DFT results

crystal & symmetry & case & method & remark & result & expt. \\
\hline
YTaN2O & Pmc21 & - & HSE06 & - & formation energy per atom -2.1 eV per atom & - \\
Ni$_3$P$_2$ & P$\bar{4}$m2 & - & PET-OMat-S (machine-learned potential) & - & formation energy per atom -0.4 eV per atom & - \\
Mn$_4$Pd$_3$Ni & I4/mmm & - & PBEsol+DMFT & - & largest persistent d-electron local moment in the paramagnet 3.847 Bohr magnetons; largest unscreened (instantaneous) d-shell local moment 3.943 Bohr magnetons & - \\
Mn$_2$CoPb & F$\bar{4}$3m & - & r²SCAN & - & magnetic moment 2.3 μ_B/atom & - \\
CoCu$_3$Ni$_4$ & P4/mmm & - & EAM (force field) & without LO-TO splitting & highest phonon wavenumber at q = 0 (without LO–TO splitting) 308 1/cm & - \\
Be$_4$FeSn & F$\bar{4}$3m & - & r²SCAN & - & computed band-gap energy 0.5 eV & - \\
ZrTi$_5$AlAs$_2$ & Amm2 & keeping the Hf$_5$ZrAlAs$_2$ lattice & OFR2 & - & DOS within ~0.2 eV of E$_F$ 0.518 states/eV per atom & - \\
MnFeCo3Ni3 & C2/m & on the lattice of MnFePd3Ni3 & PBEsol+DMFT & - & largest persistent d-electron local moment in the paramagnet 3.617 Bohr magnetons; largest unscreened (instantaneous) d-shell local moment 3.755 Bohr magnetons & - \\
Ag$_4$Sn & R$\bar{3}$m & - & PBEsol & - & DOS within ~0.2 eV of E$_F$ 0.271 states/eV per atom & - \\
IrCr$_2$AsO$_8$ & Cmmm & - & MACE-MPA-0 (machine-learned potential) & - & volume 10 Å3/atom & - \\
Ge$_4$Se$_3$Te & Pm & under uniaxial strain of +1.6% in the [010] direction, other dimensions fixed & rev-vdW-DF2 & doubtful & average electron effective mass 0.21 mₑ & - \\
Ir4Zn5 & I4/mmm & - & r²SCAN & - & volume 14 Å3/atom & - \\
LiAgNaTaTe$_4$ & P222 & - & HSE06 & doubtful: it includes the strain energy of another functional's geometry & formation energy per atom -0.6 eV per atom & - \\
MnTiVTe$_4$ & Cm & - & N12 & not the ground state; doubtful: it includes the strain energy of another functional's geometry & formation energy per atom -0.4 eV per atom & - \\
boron nitride & Fmm2 & - & rev-vdW-DF2 & - & volume 9 Å3/atom & BN (F-43m): volume 5.91 Å³/atom (diffraction) \\
C$_{14}$H$_{24}$Si$_2$ & C2/m & - & r2SCAN+rVV10 & - & formation energy per atom -0.1 eV per atom & - \\